Simulation summary

Calculations on Zn$_{3}$S$_{2}$Se (No. 156) (biaxial ε$_{∥}$ = +1.5%, (0001) plane) with PBEsol yield an atomic volume of 20.6 Å³/atom.
Calculations on GeCSe$_{4}$ (No. 12) (at 1.5 GPa) with PET-OMat-S (machine-learned potential) yield an atomic volume of 25.5 Å³/atom.
Calculations on lanthanum(III) hydride (No. 225) (+0.5% strain applied along the [110] axis) with MACE-MPA-0 (machine-learned potential) yield an atomic volume of 10.8 Å³/atom.
With PBEsol, we obtain for CrNbN2 (R-3m) (at 5 GPa) an atomic volume of 9.3 Å³/atom.
Calculations on SiGe (No. 187) with GFN1-xTB (tight binding) yield an atomic volume of 23.0 Å³/atom.
With PBEsol, we obtain for Sb3InO4Se2 (Amm2) (at 8 GPa) an atomic volume of 15.2 Å³/atom.
With MACE-MPA-0+D3(BJ) (machine-learned potential), we obtain for Ba$_{2}$TiSnO$_{6}$ (No. 123) an atomic volume of 13.6 Å³/atom.
Calculations on NiAl$_{5}$ (No. 12) (-3% strain applied along the [100] axis) with EAM (force field) yield an atomic volume of 14.6 Å³/atom.
With PBE, we obtain for Pt$_{2}$LiAg$_{3}$H$_{4}$ (No. 5) an atomic volume of 11.8 Å³/atom.
With PBEsol, we obtain for NaLiNb$_{2}$O$_{6}$ (No. 146) an atomic volume of 11.4 Å³/atom.
With LDA, we obtain for phosphorus(III) iodide (No. 148) (-0.5% strain applied along the [1$\bar{1}$00] axis) (remark: doubtful: this method may have relaxed the cell to another structure than the given one) an atomic volume of 32.8 Å³/atom.
Calculations on GeSiO$_{4}$ (No. 150) (at 9 GPa) with SCAN yield an atomic volume of 14.3 Å³/atom.
Calculations on NbNiSi$_{4}$ (No. 166) with PBEsol yield an atomic volume of 14.6 Å³/atom.
Calculations on NbTa$_{3}$P$_{4}$ (No. 6) (-1.2% strain applied along the [100] axis) with PBE yield an atomic volume of 16.2 Å³/atom.
With r2SCAN, we obtain for Ga$_{2}$AlPSb$_{2}$ (No. 156) an atomic volume of 26.2 Å³/atom.
With PBEsol+D3, we obtain for Ga$_{5}$AsSb$_{4}$ (No. 44) an atomic volume of 27.4 Å³/atom.
With MACE-MPA-0+D3(BJ) (machine-learned potential), we obtain for PrSc3B4O12 (R32) an atomic volume of 11.1 Å³/atom. In experiments on PrSc3B4O12 (C2/c), the volume is 11.00 Å³/atom (diffraction).
Calculations on potassium metaniobate (No. 99) (+0.8% strain applied along the [100] axis) with r2SCAN+D3(BJ) yield an atomic volume of 12.9 Å³/atom. Measurements on unstrained KNbO3 (P4mm) find a volume of 12.98 Å³/atom (diffraction).
Calculations on Ni$_{2}$InSb (No. 71) (at 2 GPa) with PBE yield an atomic volume of 16.2 Å³/atom.
Calculations on FeSb$_{2}$F$_{12}$ (No. 122) with PBE+U yield an atomic volume of 16.7 Å³/atom.
Calculations on LiCaLaHf3O9 (P3m1) with PBE yield an atomic volume of 14.0 Å³/atom.
With r2SCAN, we obtain for Au (Fm-3m) an atomic volume of 17.6 Å³/atom. As measured, it has a volume of 16.96 Å³/atom (diffraction).
With PET-OMAD-S+D3(BJ) (machine-learned potential), we obtain for MgSnO$_{2}$ (No. 74) (-2.4% strain applied along the [010] axis) an atomic volume of 15.1 Å³/atom.
With PBE, we obtain for HfAu$_{2}$ (No. 139) an atomic volume of 18.7 Å³/atom.
Calculations on Cd$_{2}$SSe (No. 156) (P3m1 ordering, 33% unlike pairs) with MACE-MPA-0 (machine-learned potential) yield an atomic volume of 28.2 Å³/atom.
Calculations on Zn$_{2}$SSe (No. 166) with PET-MAD-S 1.6 (machine-learned potential) yield an atomic volume of 17.4 Å³/atom.
Calculations on cubic gallium(III) antimonide with PBE yield an atomic volume of 30.0 Å³/atom.
Calculations on YGdO$_{3}$ (No. 156) (-1% strain applied along the [1$\bar{1}$00] axis) with PET-OMat-S+D3(BJ) (machine-learned potential) yield an atomic volume of 13.8 Å³/atom.
With GFN1-xTB (tight binding), we obtain for Mo3ReS8 (Imm2) (+1.5% uniaxial strain along [100]) (remark: doubtful: it relaxed to a cell whose proportions differ from the given one's by over 8%) an atomic volume of 17.9 Å³/atom.
With PET-MAD-S 1.6 (machine-learned potential), we obtain for Cd$_{2}$SeTe (No. 166) (biaxial ε$_{∥}$ = +1.2%, (0001) plane) an atomic volume of 25.9 Å³/atom.
With MACE-MPA-0 (machine-learned potential), we obtain for AuSn$_{2}$Sb$_{2}$ (No. 41) an atomic volume of 26.5 Å³/atom.
Calculations on ZnAl$_{2}$SnO$_{6}$ (No. 164) (biaxial ε$_{∥}$ = +2%, (0001) plane) with PBE+D3(BJ) yield an atomic volume of 11.3 Å³/atom.